{"formula": "Ag₃Ni₂F₇", "sg": "No. 139", "case": "under 16 GPa", "xc": "BEEF-vdW", "net magnetization [μB per atom]": 0.3}
{"formula": "Ti4NbW3Cu4", "sg": "P-1", "xc": "DFT-HSE06", "remark": "doubtful: it includes the strain energy of another functional's geometry", "configurational energy (I4mm ordering taken as zero) [meV per atom]": 1.282}
{"formula": "PdIn₅", "sg": "No. 123", "xc": "optB88-vdW", "density of electronic states g(E) within roughly 0.2 eV on either side of the Fermi level [states/eV per atom]": 0.380}
{"formula": "VCrP8", "sg": "C2", "case": "on the lattice of TiCrP8", "xc": "DFT-PBEsol", "density of electronic states g(E) within roughly 0.2 eV on either side of the Fermi level [states/eV per atom]": 0.335, "degree of spin polarisation around EF [%]": -7.53, "maximum spin magnetic moment on a single atom [μ_B]": 0.186}
{"formula": "MnFe₂Co₄Pt₂", "sg": "No. 156", "case": "(0001)-plane biaxial strain: +2%, cell clamped out of plane", "xc": "DFT-PBEsol", "density of electronic states g(E) within roughly 0.2 eV on either side of the Fermi level [states/eV per atom]": 1.136, "degree of spin polarisation around EF [%]": -40.93, "maximum spin magnetic moment on a single atom [μ_B]": 2.810, "energy difference ΔE with respect to the unstrained lattice [meV per atom]": 10.64, "direction-averaged in-plane stress σip (positive for tension) [GPa]": 7.556}
{"formula": "Sn2GeTe3", "sg": "C2/c", "xc": "DFT-PBEsol", "volume per atom [Å³/atom]": 29}
{"formula": "Mg₂CdZnSe₄", "sg": "No. 121", "xc": "DFT (LDA)", "volume per atom [Å³/atom]": 25}
{"formula": "C₃H₅N₉", "sg": "No. 2", "case": "(001)-plane biaxial strain: +3%, cell clamped out of plane", "xc": "G0W0+BSE", "binding energy Eb of the lowest-energy direct exciton [eV]": 1.884, "optical gap (lowest bright exciton) [eV]": 5.775, "real part of the complex refractive index at 589 nm with excitonic effects": 1.615}
{"formula": "CH₂As₄", "sg": "No. 1", "xc": "rev-vdW-DF2", "remark": "without LO-TO splitting", "highest phonon wavenumber at q = 0 (without LO–TO splitting) [cm⁻¹]": 2978}
{"formula": "Mg3Y4Sn", "sg": "R-3m", "xc": "MS-PBEl", "density of electronic states g(E) within roughly 0.2 eV on either side of the Fermi level [states/eV per atom]": 0.701}
{"formula": "C₅H₁₃Cl₃N₂Zn", "sg": "No. 4", "case": "under 8 GPa", "xc": "r²SCAN+D3(BJ)", "volume per atom [Å³/atom]": 8, "experiment": "C5H13Cl3N2Zn (P21) at ambient pressure: volume 11.21 Å³/atom (293 K, diffraction)"}
{"formula": "SrPbHgO₂Cl₂", "sg": "No. 8", "xc": "HLE17", "average electron effective mass [m₀]": 0.87}